DFT results

- Li12Pt9Al26Si (P-3m1), interstitial H: BEEF-vdW Eb of one added H atom -1.02 eV, ΔV on adding one H atom 7.3 Å3, Δμ_tot of the cell upon incorporation of a single H atom 0.00 μ_B
- Sr₅Mg₂₄Si₁₈ (Cmmm): LDA calculated electronic band gap 0.0 eV
- ZnCN₂ (I4̄2d): r2SCAN volumetric mass density 3.35 g cm⁻³, ΔE vs. competing phases -131 meV per atom, cohesive energy of the solid 4.81 eV atom⁻¹
- ordered CuGa₀.₅Al₀.₅O₂ (R3̄m), N-for-O substitution (N_O): r2SCAN, against HSE06's band edges dopant acceptor ionisation energy from the valence-band edge 0.61 eV, depth ΔE of the deepest defect level from the closer of Ec and Ev 0.61 eV
- Ba2CdAs2 (Pmmn): r2SCAN V/N 33 A^3/atom [experiment: Ba2CdAs2 (Cmc21): volume 32.18 Å³/atom (150 K, diffraction)]
- InAlTe2 (I4/mcm), neutral Te vacancy, Te-rich: r2SCAN+rVV10 formation energy 2.7 eV
- ScSe₃ (P4/ncc): rev-vdW-DF2 E_form -1.1 eV atom⁻¹
- Ni₁₂Ga₄B (P4/mmm): PBEsol G-modulus 76 GPa, modulus of elasticity in tension 204 GPa
- LiZn₂F₅ (Cmcm): r2SCAN V/N 12 A^3/atom
- ZrSn₂(101) surface (Cmcm): r2SCAN surface energy γ 1.0 J m-2
- Co₂VN₃ (Imm2): r2SCAN calculated electronic band gap 0.0 eV
- MgPd3S4 (I4/mmm): r2SCAN E_form -0.6 eV atom⁻¹
- CsAg₂PaTe₂S₂ (C2/m): r2SCANh V/N 31 A^3/atom
- Pt₃CuAg₅ (Cmcm): r2SCAN+rVV10 E_form 0.0 eV atom⁻¹
- Mn₂RhAg (P4/mmm): r2SCAN G-modulus 67 GPa, modulus of elasticity in tension 169 GPa
- Nb₁₀Ge₇(112̄2) surface (P3̄1m): r2SCAN WF 4.2 eV
- LaInSb (P4/nmm): r2SCAN+rVV10 K0 52 GPa
- Ta₈SiBSb₄H₂ (I422): r2SCAN calculated electronic band gap 0.0 eV
- ordered Hg₀.₈Cd₀.₂Te(112̄0) surface (P3m1): r2SCAN+rVV10 surface energy γ 0.2 J m-2
- Zr₈O₂N₃ (C2/m): r2SCAN V/N 15 A^3/atom
- (COS)(CO₂)₇ (P1): r2SCAN+rVV10 volumetric mass density 1.74 g cm⁻³, ΔE vs. competing phases 30 meV per atom, cohesive energy of the solid 5.75 eV atom⁻¹
- ScFe₂Co₄Pt₉(113) surface (P4/mmm): r2SCAN surface energy γ 1.9 J m-2
- Ba₂CaCu₂Si₂ (Immm): r2SCAN+rVV10 E_form -0.3 eV atom⁻¹
- RuSn (P2₁3): HSE06 calculated electronic band gap 0.4 eV
- CaPb2ZnTe2O12 (P-3): r2SCAN+rVV10 E_form -1.4 eV atom⁻¹
- Cu₂ThSe₃ (Cmcm): r2SCAN volumetric mass density 7.58 g cm⁻³, ΔE vs. competing phases 61 meV per atom, cohesive energy of the solid 4.60 eV atom⁻¹
- MgHf₃N₄ (I4/mmm): r2SCAN volumetric mass density 11.34 g cm⁻³, ΔE vs. competing phases 15 meV per atom, cohesive energy of the solid 6.81 eV atom⁻¹, density of states at the Fermi level 0.20 per eV per atom
- ordered CdSn₀.₅Ge₀.₅N₂ (I4̄): the study of doping limits (r2SCAN, against HSE06's band edges) p-type pinning energy relative to the VBM 1.48 eV, CBM energy minus n-type Fermi-level pinning energy -1.91 eV
- HfSnO₄(201) surface (Pmma): r2SCAN surface energy γ 1.3 J m-2
- delafossite CuInO2 (R-3m), ion: O, by: vacancy, directions: 1: a search for hops corrected in HSE06 (with a learned potential, which alone relaxed some or all structures) (remark: here with no correction for the supercell's size) HSE06 migration energy for vacancy-mediated O diffusion along the most favorable pathway 0.49 eV
- Sr2Mg3Se5 (R-3m): r2SCAN ε∞ (r2SCAN) 5.47
- Zr₆N₅(021) surface (C2/m): RPA, on RPBE's structures CO adsorption energy E_ads calculated within the random-phase approximation (RPA) -2.26 eV